[DFT-HSE06] F6NaRb2Tl (R-3, #148): computed E_g = 5.68 eV
[HSE06+D3(BJ)] IrSe4Sn (C2/m, #12): formation enthalpy = -0.39 eV per atom
[DFT-PBEsol] C3Mo2NbW3 (P3m1, #156): ρ(300 K) = 14.5 μΩ cm
[DFT-HSE06] CInNSi (P3m1, #156): computed E_g = 2.72 eV
[SCAN+rVV10] In2O8SnTe (Cmmm, #65), 6 GPa: volume per atom = 11.9 A^3/atom
[DFT-HSE06] InNi3Sn2 (P6/mmm, #191): computed E_g = 0.00 eV
[r2SCAN+D3(BJ)] BiS4Se2Y3 (Pm, #6): formation enthalpy = -1.86 eV per atom
[DFT-HSE06] Mn3S8Ta (R-3m, #166) (remark: doubtful: it includes the strain energy of another functional's geometry): formation enthalpy = -0.70 eV per atom
[DFT-PBEsol] B2BaHfO6 (R-3c, #167): formation enthalpy = -3.02 eV per atom
[PET-OMat-S (machine-learned potential)] Al7MgY2 (P-4m2, #115) (remark: without LO-TO splitting): maximum zone-center phonon frequency (no LO-TO splitting) = 407 cm^-1
[optB86b-vdW] Pt5Se6Te4 (P3m1, #156): DOS within ~0.4 eV of E_F = 0.347 states/eV per atom
[DFT-PBEsol] silver indium telluride (P-4m2, #115): volume per atom = 33.0 A^3/atom [lab value: AgInTe2 (I-42d): volume 33.02 Å³/atom (diffraction)]
[DFT-PBEsol] ClILa2O2 (P4mm, #99): volume per atom = 22.1 A^3/atom
[DFT-r2SCAN] As3B4GaPSb (P1, #1), uniaxial strain ∥ [100]: -2.4%: lattice parameter a = 4.902 Å, b-axis lattice constant = 6.108 Å, lattice constant c = 6.121 Å, crystallographic density D_x = 5.279 g/cm³, average nearest-neighbour interatomic distance = 2.081 Å, shortest B nearest-neighbour distance = 1.978 Å
[DFT-HSE06] AlNbNi2 (P4/mmm, #123): θ_D from the mean sound velocity = 477.3 K [lab value: AlNbNi2 (Heusler, Fm-3m): Debye temperature 300 K]
[DFT-PBEsol] AlLa3Y2 (P4/mmm, #123): min. optical phonon freq. at Γ (imag. as negative) = 48.64 cm^-1
[PET-OMAD-S (machine-learned potential)] IrMo2Ni (P4/mmm, #123): bulk modulus K = 271 GPa
[DFT-PBEsol] Hg5S2Te3 (Imm2, #44) (remark: without LO-TO splitting): maximum zone-center phonon frequency (no LO-TO splitting) = 245 cm^-1
[PET-OMAD-S (machine-learned potential)] PbSe2Te2Zn3 (Cm, #8): formation enthalpy = -0.40 eV per atom
[EV93] Cl6In2LaNa (R3, #146) (remark: doubtful): hole conductivity effective mass (directional harmonic mean) = 4.662 m_0
[WC] Br2CdCl2Na2 (I4/mmm, #139): electron band mass = 0.42 m_0
[HSE12s] ZrS (P4/nmm), +1.6% biaxial strain in the (110) plane: computed E_g = 0.00 eV [lab value: unstrained ZrS (NaCl type, Fm-3m): band gap 0 eV (a metal, no gap)]
[DFT-r2SCAN] Y2N (I41/amd): volume per atom = 20.8 A^3/atom
[DFT-r2SCAN] gupeiite (triiron silicide), uniaxial [110] strain of -3.6%, laterally clamped: DOS within ~0.2 eV of E_F = 0.691 states/eV per atom, average band velocity magnitude at E_F = 4.099 10⁵ m/s, spin polarization near the Fermi level = -35.63 %, max. atomic spin moment m_s = 2.635 μ_B, uniaxial stress (+ tensile, − compressive) = -13.10 GPa [lab value: unstrained Fe3Si (DO3, Fm-3m): ordered moment 2.3 μB (for Fe, B site, neutron diffraction)]
[DFT-r2SCAN] strontium hafnate (Cmcm, #63), constrained to the SrPtO3 lattice: static ε_r = 20.5 [lab value: unstrained SrHfO3 (Pnma): static permittivity 31 (ceramic, at 1 MHz)]
[SCAN] L12 Rh3V, uniaxial strain ∥ [001]: -2.4%: volume per atom = 13.1 A^3/atom [lab value: unstrained Rh3V (Pm-3m): volume 13.66 Å³/atom (diffraction)]
[DFT-r2SCAN] Ga2HfNi4Y (P-6m2, #187): DOS within ~0.2 eV of E_F = 0.618 states/eV per atom
[DFT-PBEsol] Ge2PbSn (Pmc21, #26), (001) biaxial strain, ε = +0.8%: computed E_g = 0.00 eV
[AM05] MgTe2Zn (Pmc21, #26): computed lowest direct bandgap = 1.618 eV
[PET-MAD-S 1.6 (machine-learned potential)] FrNaTe (P4/nmm, #129): volume per atom = 41.5 A^3/atom
[PET-OMAD-S (machine-learned potential)] Al2IrV (P4/mmm, #123): bulk modulus K = 175 GPa
[DFT-PBEsol] Al3Co3Li3Nb2V (Imm2, #44): polycrystalline shear wave velocity = 4.140 km s⁻¹, θ_D from the mean sound velocity = 589.7 K